beta-MoB2 (R-3m) (at 10 GPa) was studied in PBEsol, where its lowest optical-branch frequency at the BZ center (negative for an imaginary mode) equals 202.3 cm-1.
Ba2SrCl6 (P-62m, no. 189) was studied in PET-OMAD-S+D3(BJ) (machine-learned potential), where its lowest optical-branch frequency at the BZ center (negative for an imaginary mode) equals 61.95 cm-1.
CrNbWN3 (P3m1, no. 156) was studied in PET-OMat-S (machine-learned potential) (remark: not the ground state), where its elastic stiffness constant C11 equals 488.1 GPa, its elastic stiffness constant C12 equals 150.0 GPa, its elastic stiffness constant C13 equals 125.7 GPa, its elastic stiffness constant C33 equals 584.9 GPa and its elastic stiffness constant C44 equals -1006 GPa.
RhCu4 (I4/mmm) was studied in r2SCAN, where its 300 K lattice-scattering resistivity in the basal plane equals 8.979 μΩ·cm, its phonon-limited resistivity along the c axis at 300 K equals 12.73 μΩ·cm, its λep equals 0.297 and its electronic mean free path at T = 300 K equals 9.313 nm.
Ba4Mg2Sb3As (Cm) was studied in r2SCAN, where its direction-averaged hole mass mh (harmonic mean) equals 0.412 mₑ.
AgInS2 (Pmn2_1, no. 31) was studied in PET-OMAD-S (machine-learned potential), where its formation energy per atom equals -0.4 eV atom⁻¹.
TaWRu6 (P4/mmm, no. 123) was studied in r²SCAN+SOC, where its theoretical band gap equals 0.0 eV.
Ru3InSi2 (P4/mmm, no. 123) was studied in optB88-vdW, where its electronic DOS in a window of about ±0.2 eV centered on the Fermi energy equals 0.508 states/eV per atom.
In3AlPAs3 (Pmm2, no. 25) (at 4 GPa) was studied in HSE06, where its a-axis lattice constant equals 4.121 Å, its lattice parameter b equals 4.136 Å, its c-axis lattice parameter equals 11.66 Å, its crystal density equals 5.238 g/cc, its ⟨dNN⟩ equals 2.505 Å and its minimum first-shell distance around P equals 2.386 Å.
Within SCAN, Ca4SnGeP4 (Cm, no. 8) (remark: doubtful: it includes the strain energy of another functional's geometry) is found to have a formation energy per atom of -0.9 eV atom⁻¹.
VPdS2 (P-6m2, no. 187) was studied in PET-OMat-S (machine-learned potential), where its VRH shear modulus G equals 46.03 GPa, its isotropic Young's modulus in the Voigt–Reuss–Hill (VRH) scheme equals 120.7 GPa, its elastic stiffness constant C11 equals 141.6 GPa, its elastic stiffness constant C12 equals 51.90 GPa, its elastic stiffness constant C13 equals 69.43 GPa and its elastic stiffness constant C33 equals 404.2 GPa.
Within PBEsol, Cd2AlBiO6 (R3) is found to have a formation energy per atom of -1.5 eV atom⁻¹.
Sn2OFBr (Cmme, no. 67) (+1.8% shear strain between [010] and [001]) was studied in r²SCAN+D3(BJ)-ATM, where its theoretical minimum direct energy gap equals 2.163 eV.
Pb3GeTe8 (P422, no. 89) was studied in r²SCAN+SOC (remark: doubtful: it includes the strain energy of another functional's geometry), where its excess enthalpy over a mechanical mixture of I4/mcm PbTe2 and I4/mcm GeTe2 equals 7.469 meV atom⁻¹.
MnPt5 (Cmmm, no. 65) (+1% biaxial strain in the (010) plane) was studied in r2SCAN, where its theoretical band gap equals 0.0 eV.
Within BEEF-vdW, Cu2HfP2 (P-3m1, no. 164) is found to have a formation energy per atom of -0.6 eV atom⁻¹.
Zr2RuSi2 (Immm, no. 71) was studied in r²SCAN+rVV10, where its average volume per atom equals 17 A^3/atom.
Within HSE06+D3, RhGaBr6 (C2, no. 5) is found to have a mean bond length between the Ga site and its 6 nearest neighbours of 2.533 Å.
Within r2SCAN, Ba2TiTaO6 (P4/mmm, no. 123) (on the lattice of Ba2ZrTaO6) is found to have a ⟨dNN⟩ of 2.225 Å and a mean bond length between the Ti site and its 6 nearest neighbours of 2.103 Å.
CaY2Te3 (P-3m1) was studied in vdW-DF-C09, where its formation energy per atom equals -1.5 eV atom⁻¹.
TiMoZn4 (F-43m, no. 216) was studied in PBEsol, where its average volume per atom equals 14 A^3/atom.
BGa2As2Sb (P3m1, no. 156) was studied in SCAN, where its conduction-band effective mass equals 0.19 mₑ.
HgBe3S2Se2 (Cmm2, no. 35) was studied in MACE-MPA-0 (machine-learned potential), where its θD from the mean sound velocity equals 329.4 K.
rhombohedral KNbO3 (R3m) was studied in PBEsol, where its average volume per atom equals 13 A^3/atom. In experiments on KNbO3 (P4mm), the volume is 12.98 Å³/atom (diffraction).
famatinite Cu3SbS4 (I-42m) (+1% uniaxial strain along [100]) was studied in PBEsol, where its average volume per atom equals 19 A^3/atom. When unstrained Cu3SbS4 (I-42m) is measured, the volume is 19.49 Å³/atom (diffraction).
Ga3AlAsSb3 (Pmm2) (+2.4% biaxial strain in the (100) plane, other dimensions held) was studied in r2SCAN, where its ⟨dNN⟩ equals 2.604 Å, its minimum first-shell distance around Ga equals 2.539 Å and its longest Ga–X distance (X = first-shell neighbor) equals 2.730 Å.
Within r2SCAN, BaYZn3Ag (Cc, no. 9) is found to have a crystal density of 6.051 g/cc, a ⟨dNN⟩ of 2.766 Å, an a-axis lattice constant of 9.411 Å, a lattice parameter b of 8.216 Å, a c-axis lattice parameter of 8.424 Å and a lattice angle β of the conventional cell of 116.7 degrees.
Within DSH, ScGaAlN3 (P3m1, no. 156) (+1.5% biaxial strain in the (0001) plane) is found to have a theoretical minimum direct energy gap of 3.751 eV.
Within r²SCAN+D3(BJ), α-N (Pa-3, no. 205) (at 1.5 GPa) is found to have a theoretical minimum direct energy gap of 7.678 eV. Measurements on N2 (Pa-3) find an optical gap of 8.5 eV (film, 6 K, VUV absorption).
Within PBEsol, hexagonal CrSi2 (-3.6% uniaxial strain along [0001]) is found to have an average volume per atom of 11 A^3/atom. As measured, unstrained CrSi2 (P6422) has a volume of 12.02 Å³/atom (diffraction).
Within HSE06, NaLi3Be2TeS3 (Cm, no. 8) is found to have a formation energy per atom of -1.1 eV atom⁻¹.
ordered ZnGa0.5Al0.5 (C2/m, no. 12) was studied in r2SCAN, where its average volume per atom equals 15 A^3/atom.